DFT results

orthorhombic Ge5Si2C (#35) by r2SCAN => a-axis length 7.495 Å, b lattice parameter 7.560 Å, lattice parameter c 5.322 Å, calculated density 4.750 g/cm^3, mean NN distance 2.177 Å
tetragonal ordered Mg0.2Zn0.8O (#87) by SevenNet-l3i5 (machine-learned potential) => bulk modulus 166 GPa
hexagonal V2Rh3Ir3 (#187) by PBEsol => volume per atom 13.4 Å^3/atom
MgTe (F-43m), +1.2% uniaxial strain along [110] by vdW-DF => E_strain 0.624 meV per atom, longitudinal stress in uniaxial tension (+) or compression (−) 0.432 GPa
tetragonal ordered In0.2Al0.8P0.6As0.4 (#119) by PBEsol => polycrystalline shear wave velocity 3.364 km s⁻¹, Debye characteristic temperature from elastic data 396.6 K
α-V2O5, +3% isotropic strain within the (100) plane by PBEsol+DMFT => maximum dynamically screened moment of a d shell in the paramagnetic state 0.000 Bohr magnetons, largest equal-time local magnetic moment of any d shell 1.465 Bohr magnetons
trigonal ordered Zr0.5Ti0.5SSe (#156) by r2SCAN+rVV10 => minimum optical phonon frequency ω_min at the Γ point (imaginary modes negative) 15.65 cm⁻¹
monoclinic Sr3La3P3Te2Se (#8) by PBEsol (remark: doubtful) => ε(0) 19.9
orthorhombic MgVO3 (#63), uniaxial strain ε = -2% along [001] by HSE06+BSE => lowest direct exciton binding energy 3.311 eV, optical gap (lowest bright exciton) 2.909 eV
monoclinic InAl7N5As3 (#6) by MACE-MPA-0 (machine-learned potential) => formation energy -0.65 eV/atom
cubic Ta4CO3 (#221) by PBEsol => average DOS within approximately ±0.4 eV of the Fermi level 0.558 states/eV per atom, max. Γ phonon freq. (computed cell) 543.5 cm⁻¹
orthorhombic CsAg2I3 (#71) by SevenNet-0+D3(BJ) (machine-learned potential) => volume per atom 36.9 Å^3/atom [lab value: CsAg2I3 (Pnma): volume = 39.52 Å³/atom (diffraction)]
Cs2HgSnS4 (C2) by r2SCAN => minimum optical phonon frequency ω_min at the Γ point (imaginary modes negative) 34.15 cm⁻¹, mean clamped-ion dielectric constant 4.470, isotropically averaged refractive index n(λ → ∞) 2.114
cubic TiVMoRu (#216), keeping the TiVMoCo lattice by r2SCAN => theoretical band gap 0.00 eV
orthorhombic PtPbSeTe (#31) by PBEsol+SOC => average DOS within approximately ±0.2 eV of the Fermi level 0.451 states/eV per atom
hexagonal NbW4VC6 (#187) by PET-OMat-S (machine-learned potential) => minimum optical phonon frequency ω_min at the Γ point (imaginary modes negative) 63.38 cm⁻¹
Sc4FeRu3 (Im-3m) by PBEsol => formation energy -0.38 eV/atom
arsenopyrite-type FeAsTe, uniaxial strain ε = -3% along [010] by PET-OMat-S (machine-learned potential) => minimum optical phonon frequency ω_min at the Γ point (imaginary modes negative) 99.61 cm⁻¹
K2NaRbAg2Bi2 (Pm) by r2SCAN => calculated density 4.891 g/cm^3, mean NN distance 3.182 Å, a-axis length 6.429 Å, b lattice parameter 6.174 Å, lattice parameter c 7.194 Å, conventional-cell β 102.8 °
hexagonal ZnO (#186), -0.5% isotropic strain within the (11-20) plane by r2SCAN => E_strain 0.347 meV per atom, average in-plane stress (tensile positive) -0.937 GPa
cubic Cs2PtF6 (#225) by PBEsol => volume per atom 20.0 Å^3/atom
cubic AgCuSi (#216) by PBEsol => resistivity ρ at 300 K 6.6 uOhm cm
cubic ordered Mg2Sn0.5Ge0.5O4 (#216) by MACE-MPA-0 (machine-learned potential) => minimum optical phonon frequency ω_min at the Γ point (imaginary modes negative) 156.1 cm⁻¹
trigonal Pt2Al3 (#164) by r2SCAN+D3(BJ) => ρ0λ along c 28.80 10⁻¹⁶ Ω m²